Calculated properties

TiMo2CN2 (I4mm) by HSE → calculated energy gap 0.00 eV
Ti3S2Se4 (P3m1) by HSEsol+SOC → calculated energy gap 0.00 eV
ZrMo5C6 (P4/mmm) by HSE → calculated energy gap 0.00 eV
PdNi2Al (P4/mmm), uniaxially strained by -1.5% along [001] by HISS (remark: doubtful: it relaxed to a cell whose proportions differ from the given one's by over 8%) → calculated energy gap 0.00 eV
CaMgHgF6 (Imm2) by HSE → calculated energy gap 4.95 eV
thallium(I) orthovanadate (Imm2), uniaxially strained by -0.75% along [100] by evGW@r2SCAN (remark: doubtful: the step to a band edge, which was taken from another method's bands, may not hold here) → calculated energy gap 3.89 eV
h-boron nitride, uniaxially strained by +3.6% along [1-100] by DFT-LDA → calculated energy gap 3.79 eV [expt.: unstrained BN (hexagonal, P63/mmc): band gap = 6.4 eV (approximate)]
Ba4FeCoO6 (C2/m) by HISS → calculated energy gap 2.56 eV
Zr2N2S (P-3m1), uniaxially strained by -2.4% along [0001] by M06-2X → calculated energy gap 4.03 eV [expt.: Zr2N2S (P63/mmc): optical gap = 2.9 eV (film, nanostructure, 99 nm, ellipsometry)]
Ga3AlAsSb3 (Cm) by GGA-PBEsol (remark: doubtful: the gap is so narrow that the bands may be crossed or inverted) → calculated energy gap 0.09 eV
zinc thioaluminate (P-42m) by rSCAN → calculated energy gap 3.48 eV [expt.: ZnAl2S4 (layered hexagonal): band gap = 4.36 eV]
Y2RuZn2 (I4/mmm), using the Sc2RuZn2 cell parameters by r2SCAN+D3(BJ) → calculated energy gap 0.00 eV
Lu3SeP2 (Immm) by DFT-LDA → calculated energy gap 0.00 eV
GaAlB2As4 (Amm2) by WC → calculated energy gap 0.57 eV
Nd3PbN (Pm-3m) by HISS → calculated energy gap 0.00 eV
TiAuGa2 (P4/mmm) by WC → calculated energy gap 0.00 eV